Crystal & Symmetry & Case & Theory & Cell volume per atom [A^3/atom] & experiment \\
\hline
tantalum digermanide & No. 129 & - & DFT (PBEsol) & 16.7 & TaGe2 (P6222): volume = 15.79 Å³/atom (diffraction) \\
La8Sc2Sb2SeS3 & C2/m & - & r2SCAN meta-GGA & 30.0 & - \\
Ag$_7$AuIn$_2$Sb & No. 8 & - & r2SCAN meta-GGA & 18.9 & - \\
As4GeS8 & F-43m & at 3 GPa & DFT (PBEsol) & 20.7 & - \\
AsFeMn$_2$ & No. 216 & -0.5% uniaxial deformation along [111] & SevenNet-0 (machine-learned potential) & 11.6 & - \\
As$_2$CsO$_8$Ta & No. 12 & biaxially strained by -1% in the (010) plane & r2SCAN meta-GGA & 17.6 & - \\
Au$_2$Nb & No. 191 & biaxially strained by +2% in the (0001) plane & r2SCAN meta-GGA & 17.8 & unstrained Au2Nb (P6/mmm): volume = 16.89 Å³/atom (diffraction) \\
F$_6$HfV & No. 225 & - & DFT (PBEsol) & 16.4 & volume = 16.25 Å³/atom (diffraction) \\
ordered Co$_2$Sn$_{0.5}$Ge$_{0.5}$ & No. 26 & - & DFT (PBEsol) & 12.2 & - \\
ZnGaAlO4 & I-4 & - & r2SCAN meta-GGA & 12.4 & - \\
SnTi$_3$ & No. 221 & biaxially strained by +2.4% in the (110) plane & PET-OMat-S (machine-learned potential) & 18.5 & - \\
HfNi$_4$S$_4$ & No. 121 & biaxially strained by +1% in the (110) plane & r2SCAN+rVV10 & 16.4 & - \\
ordered Sn$_{2.5}$Si$_{0.5}$C$_2$ & No. 8 & - & SevenNet-0 (machine-learned potential) & 18.7 & - \\
3R-WS2 & R3m & +1.5% uniaxial strain along [1-100] & rev-vdW-DF2 & 18.1 & unstrained WS2 (R3m): volume = 17.74 Å³/atom (diffraction) \\
C4H15B11Br6Si & P-1 & - & PET-MAD-S 1.6+D3(BJ) (machine-learned potential) & 13.3 & volume = 13.51 Å³/atom (150 K, diffraction) \\
potassium tetrahydridozincate & No. 139 & - & DFT-LDA & 13.1 & - \\
C$_3$Nb$_2$W$_2$ & No. 12 & - & r2SCAN meta-GGA & 12.0 & - \\
lutetium tantalate & No. 88 & pressurized to 20 GPa & MACE-MPA-0 (machine-learned potential) & 10.7 & LuTaO4 (P2/c) at ambient pressure: volume = 11.92 Å³/atom (diffraction) \\
MoNb$_2$TaW$_{12}$ & No. 69 & pressurized to 8 GPa & PET-MAD-S 1.6 (machine-learned potential) & 15.7 & - \\
C12H11Cl3CoN6 & P-1 & at 0.5 GPa & rVV10 & 11.3 & C12H11Cl3CoN6 (P-1) at ambient pressure: volume = 11.87 Å³/atom (100 K, diffraction) \\
AuCu$_2$GeTe$_4$ & No. 121 & biaxially strained by +2% in the (001) plane & r2SCAN meta-GGA & 27.7 & - \\
GaNi$_5$P & No. 123 & biaxially strained by -0.8% in the (100) plane & HSE06 hybrid DFT & 11.1 & - \\
C$_{10}$H$_6$As$_4$Se$_4$ & No. 69 & - & r2SCAN+D3(BJ) & 17.3 & - \\
C12F8N4S2 & C2/m & - & rVV10 & 12.6 & - \\